DFT results

Within HSE06, Al2Cu2SeTe3 (No. 5) is found to have a volume per atom of 26.2 A^3/atom.

CaGa3Zn2 (No. 191) was studied in TM, where its volume per atom equals 18.1 A^3/atom.

Within GGA-PBEsol, nickel monogermanide (No. 221) is found to have a volume per atom of 12.6 A^3/atom. Experimentally, NiGe (Pnma) has a volume of 13.40 Å³/atom (diffraction).

Within r²SCAN, Ag2Br2Cl2Hg (No. 5) is found to have a volume per atom of 29.8 A^3/atom.

Within r2SCAN+D4+SOC, F6Fr2NaTl (No. 225) is found to have a volume per atom of 18.7 A^3/atom.

Within GGA-PBEsol, GeRu5 (No. 10) (-1% uniaxial strain along [010]) (remark: doubtful: it relaxed to a cell whose proportions differ from the given one's by over 8%) is found to have a volume per atom of 13.6 A^3/atom.

Within LC-ωPBE, molybdenum trisulphide (No. 173) is found to have a volume per atom of 21.0 A^3/atom.

Within GGA-PBEsol, As2NaRbZn2 (No. 164) is found to have a volume per atom of 24.3 A^3/atom.

Within HSE06, FeB-type titanium monosilicide (+0.5% biaxial strain in the (001) plane) is found to have a volume per atom of 14.7 A^3/atom.

AuRhTe2 (No. 166) was studied in r²SCAN, where its volume per atom equals 27.0 A^3/atom.

Within GGA-PBEsol, Cr2Ni5Pt (No. 139) is found to have a volume per atom of 11.4 A^3/atom.

GeLa2Ru2Si (No. 99) (at 4 GPa) was studied in LDA, where its volume per atom equals 19.7 A^3/atom.

Within r2SCAN+D4, h-magnesia is found to have a volume per atom of 10.9 A^3/atom. Experimentally, MgO (Fm-3m) has a volume of 9.44 Å³/atom (diffraction).

Within r²SCAN, Hf4IrAu (P4/mmm) (+2% uniaxial strain along [001]) is found to have a volume per atom of 19.6 A^3/atom.

Within r²SCAN, Co2HfSi2 (No. 139) is found to have a volume per atom of 13.1 A^3/atom.

Within GGA-PBEsol, AlN2Sc (No. 26) is found to have a volume per atom of 11.6 A^3/atom.